Simulation summary

Pd₃Nb₂Se₈ (space group Pbam, #55), -3.6% strain along the [100] axis, no transverse cell relaxation | DFT-PBEsol | average distance from each atom to its closest neighbor 2.465 angstrom | shortest bond length from Se to its first coordination sphere 2.412 angstrom | maximum distance from Se to its first-shell neighbors 2.608 angstrom
wurtzite HgTe (space group P6₃mc, #186) | DFT-PBEsol (remark: doubtful) | Hill shear modulus 13.20 GPa | aggregate Young's modulus Y (VRH) 35.84 GPa | elastic stiffness c11 60.28 GPa | elastic stiffness c12 36.76 GPa | elastic stiffness c13 27.23 GPa | elastic stiffness c33 73.01 GPa [experiment: HgTe (F-43m): shear modulus = 14.7 GPa, Young's modulus = 39.4 GPa (290 K, Hill average from single-crystal stiffnesses)]
KYS₂ (space group R3̄m, #166) | DFT-PBE | lattice parameter along the a axis 4.046 angstrom | unit cell dimension c 22.05 angstrom | theoretical density 3.063 g cm⁻³ | average distance from each atom to its closest neighbor 2.876 angstrom | shortest bond length from K to its first coordination sphere 3.203 angstrom | maximum distance from K to its first-shell neighbors 3.203 angstrom [experiment: a = 4.022 Å (α-NaFeO2 type, X-ray diffraction)]
ordered WS₁.₅Se₀.₅ (space group P3m1, #156), -0.5% (0001) biaxial strain | PBE+D3(BJ) | lattice parameter along the a axis 3.168 angstrom | unit cell dimension c 12.32 angstrom | theoretical density 8.418 g cm⁻³ | average distance from each atom to its closest neighbor 2.426 angstrom | shortest bond length from S to its first coordination sphere 2.403 angstrom | maximum distance from S to its first-shell neighbors 2.411 angstrom